DFT results

We ran r2SCAN+D3(BJ) on GaAl2N3 [P3m1] (+3% [0001] uniaxial strain, lateral dimensions fixed) and found that its calculated direct gap Eg,dir is 3.320 eV. When GaAl2N3 (alloy, P63mc) is measured, the band gap is 4.87 eV (film, optical transmittance and reflectance).
When Sr4As2O [I4/mmm] (in the Ba4As2O lattice) is calculated with GGA-PBEsol, the mean distance to the closest neighbouring atom is 2.897 Å and the avg. NN distance at the Sr site (2 neighbors) is 2.857 Å.
We ran PBE+rVV10L on CuSbF4 [Cmmm] and found that its calculated energy band gap is 0.00 eV.
When Lu3In2P5 [C2/m] is calculated with SevenNet-l3i5 (machine-learned potential), the cell volume per atom is 21.2 Å³ per atom.
When WAs [I4_1md] is calculated with SCAN, the density of states N(E) averaged over approximately EF ± 0.2 eV is 0.550 states/eV per atom and the average vF is 4.586 10⁵ m/s.
We ran r²SCAN on Si [C2/m] (under biaxial strain of +1.6% in the (001) plane) and found that its lowest Γ-point phonon frequency excluding acoustic modes (imaginary reported as negative) is 104.8 cm^-1.
We ran GGA-PBE on an ultrathin sheet of ordered Ge0.5Sn0.5Te2 (remark: doubtful) and found that its density of states N(E) averaged over approximately EF ± 0.2 eV is 0.618 states/eV per atom.
We ran SCAN on Pb2HfTiO6 [I4mm] and found that its harmonic mean of the directional hole effective masses is 0.526 mₑ.
We ran PET-MAD-S 1.6 (machine-learned potential) on ordered PbGe0.5Si0.5 [C222] and found that its formation energy is 0.47 eV atom⁻¹.
When LiFeMn2O6 [R3] is calculated with r²SCAN (remark: doubtful: it includes the strain energy of another functional's geometry), the formation energy is -2.01 eV atom⁻¹.
When ordered Si0.5Ge0.5 [Cm] (under biaxial strain of +2.4% in the (001) plane) is calculated with GGA-PBEsol, the distance from germanium to the furthest atom in its first coordination sphere is 2.494 Å and the (001) out-of-plane strain is -1.476 %.
When NaCuH2S2 [Pccm] is calculated with mBJ, the calculated energy band gap is 2.74 eV.